| compound | symmetry | case | functional | remark | result | experimental value |
|---|---|---|---|---|---|---|
| wolframite-type InVO4 | P2/c | - | HSE06 | - | theoretical energy gap 3.04 eV | - |
| LaAuAlSi2 | I4mm | - | PBEsol | - | formation energy from the elements -0.59 eV atom⁻¹ | - |
| tetragonal GeC | P42/mnm | on the lattice of SiC | rev-vdW-DF2 | - | theoretical smallest direct gap 2.506 eV | - |
| cubic Ru7Al | Fm-3m | - | HSE06 | - | formation energy from the elements 0.05 eV atom⁻¹ | - |
| orthorhombic Al4CO4 | Cmc21 | +2.25% uniaxial strain along [001], other dimensions held | HSE06 | - | average nearest-neighbor distance ⟨dNN⟩ 1.808 Å; shortest C–X distance (X in the first shell) 1.917 Å; distance from C to its farthest first-shell neighbor 1.971 Å | - |
| MgCdHg2Te4 | P-42m | - | LDA | doubtful: it includes the strain energy of another functional's geometry | formation energy from the elements -0.36 eV atom⁻¹ | - |
| trigonal Pd2In3 | P-3m1 | - | HSE03 | - | volume 20.1 Å³/atom | - |
| rhombohedral MoF3 | R-3c | - | r2SCAN | not the ground state | net magnetic moment μ 0.75 μ_B/atom | - |
| YRhPdIn | F-43m | - | r2SCAN | - | formation energy from the elements -0.81 eV atom⁻¹ | - |
| beta-Ga2O3 | - | -1.2% biaxial strain in the (100) plane | PET-OMat-S (machine-learned potential) | - | volume 10.9 Å³/atom | unstrained Ga2O3 (C2/m): volume 10.44 Å³/atom (273 K, diffraction) |
| rhombohedral GaAl3As3Sb | R3m | - | r2SCAN | - | volume 24.4 Å³/atom | - |
| tetragonal TiAu3In2 | P4/mmm | - | PBEsol+SOC | - | N(E) within ~0.2 eV of EF 0.486 states/eV per atom; largest atomic spin magnetic moment 0.614 μB; maximum on-site orbital magnetic moment (absolute value) 0.047 μB | - |
| BaSr4N2Se2 | C2/m | - | PBEsol0 | - | Debye temperature ΘD from the average sound velocity 247.4 K | - |
| tetragonal Ta2MoC2Si | I4mm | - | r2SCAN | - | formation energy from the elements -0.19 eV atom⁻¹ | - |
| Rb2KAu3Bi2 | R-3m | at 3 GPa | MACE-MPA-0 (machine-learned potential) | - | volume 30.8 Å³/atom | - |
| hexagonal Cu6InAl | P-6m2 | - | rMS-RPBEl | - | volume 13.0 Å³/atom | - |
| HfZr3Al4 | Cm | - | PBEsol | - | formation energy from the elements -0.46 eV atom⁻¹ | - |
| tetragonal Ag2ZnTiTe4 | I-4 | - | HSE06 | - | theoretical energy gap 1.24 eV | - |
| HfTiSi | P4/nmm | +2.4% uniaxial strain along [110], other dimensions held | HISS | - | theoretical energy gap 0.00 eV | - |
| monoclinic KMgCuSe2 | P2/c | - | PET-OMat-S (machine-learned potential) | - | formation energy from the elements -0.92 eV atom⁻¹ | - |
| Li7TaO6 | R3 | -2.4% biaxial strain in the (0001) plane | HSE06+BSE | - | Eb (lowest direct exciton) 1.914 eV; lowest dipole-allowed exciton energy 4.361 eV; refractive index at 589 nm including excitonic effects 2.001 | - |
| CaYSb | P4/nmm | on the lattice of CaScSb | HSE12s | - | N(E) within ~0.2 eV of EF 0.287 states/eV per atom | - |
| tetragonal Ca3Ru2Au | P4/mmm | - | LDA | doubtful: it includes the strain energy of another functional's geometry | formation energy from the elements 0.12 eV atom⁻¹ | - |
| hexagonal BaZnSi | P63/mmc | - | PBEsol | - | formation energy from the elements -0.40 eV atom⁻¹ | - |
| Ru2GaP | P4/mmm | - | r2SCAN | - | N(E) within ~0.2 eV of EF 0.189 states/eV per atom; avg. Fermi velocity vF 8.155 10⁵ m/s; polarization-averaged intraband plasma energy 6.306 eV; ħω_p,ab 6.762 eV; c-axis Drude plasma frequency 5.277 eV; mean ρ0 × λ over crystal directions 12.42 10⁻¹⁶ Ω m² | - |
| tetragonal Sc2MnFeAu8 | I4/mmm | - | PET-OMat-S (machine-learned potential) | - | volume 17.7 Å³/atom | - |
| monoclinic MgHf2In | C2/m | - | vdW-DF3-opt1 | - | N(E) within ~0.4 eV of EF 0.844 states/eV per atom | - |
| zinc-blende BeSe | F-43m | at 5 GPa | DSH | - | theoretical energy gap 3.92 eV | BeSe (F-43m) at ambient pressure: band gap 4.2 eV |
| TiVTaS6 | P3m1 | - | r2SCAN+D3(BJ) | - | single-crystal elastic constant C13 13.19 GPa; single-crystal elastic constant C33 49.04 GPa; single-crystal elastic constant C44 16.28 GPa; largest atomic spin magnetic moment 1.197 μB; ν (Hill average) 0.230 | - |
| SrHgF4 | P4/mmm | on the lattice of CaHgF4 | PBEsol | - | energy at which optical absorption first reaches 10 per micrometre 4.325 eV; R(589 nm) 7.477 %; refractive index at 589 nm 1.753; Im(ñ) at 589 nm 0.000; refractive index at 193 nm 1.748; Im(ñ) at 193 nm 0.362 | - |
| orthorhombic YNbO4 | Cmmm | - | LDA | - | volume 12.8 Å³/atom | YNbO4 (C2/c): volume 12.36 Å³/atom (diffraction) |
| orthorhombic HfNb3N4 | Pmm2 | - | MACE-MPA-0 (machine-learned potential) | - | volume 11.0 Å³/atom | - |